Calculated properties

Task: estimate the HSE result for Na₂Mn₂S₃ (space group C2/c).
Answer: theoretical E_g 3.45 eV

Task: estimate the r²SCAN result for the (121) surface of Ba₂Rh₃Sn₅ (space group Ibam).
Answer: surface energy 0.80 J/m2

Task: estimate the r²SCAN+rVV10 result for wurtzite InP (space group P6₃mc).
Answer: V/N 25.5 Å³/atom
As measured, InP (F-43m) has a volume of 25.27 Å³/atom (diffraction).

Q: What does r²SCAN give for Ba3PdIn2 (space group Pnma)?
A: The theoretical density is 5.35 g/cm³, the decomposition energy (negative if stable) is 61 meV/atom, the cohesive energy (E_coh) is 3.02 eV atom⁻¹ and the total density of states (TDOS) at E_F is 0.81 per eV per atom.

Task: estimate the r²SCAN result for Fe₇Co₂ (space group P3̄m1).
Answer: net magnetization 2.45 μB per atom

Task: estimate the HSE result for ZnCoFe4O8 (space group R3m).
Answer: theoretical lowest direct bandgap 2.33 eV, theoretical density 5.31 g/cm³ and decomposition energy (negative if stable) 7 meV/atom

Q: What does r²SCAN give for Sr₃Ga₂O₆ (space group C2/c)?
A: The net magnetization is 0.00 μB per atom.

Q: What does r²SCAN+rVV10 give for Ge₄Te₃S (space group Pc)?
A: The bulk modulus K is 32 GPa.

Q: What does r²SCAN+rVV10 give for Ag₂CdGeTe₂Se₂ (space group C2)?
A: The V/N is 28.5 Å³/atom.

Q: What does r²SCAN give for Mg₂Cu₃Zn (space group R3̄m)?
A: The V/N is 14.4 Å³/atom.

Q: What does HSE give for Ba2CrO5 (space group C2/m)?
A: The theoretical E_g is 2.35 eV.

Task: estimate the r²SCAN result for Ba2VO4 (space group P21/c).
Answer: E_f -2.99 eV atom⁻¹

Q: What does r²SCAN give for the (110) surface of V₈Cr (space group I4/mmm)?
A: The surface energy is 2.53 J/m2.

Q: What does r²SCAN give for YIrGe2 (space group Immm)?
A: The E_f is -0.88 eV atom⁻¹.

Task: estimate the r²SCAN result for the (105) surface of ScRh₂Si₂ (space group I4/mmm).
Answer: E_vac − E_F 4.19 eV

Q: What does r²SCAN+rVV10 give for Au2I3Cl (space group P-1)?
A: The E_f is -0.12 eV atom⁻¹.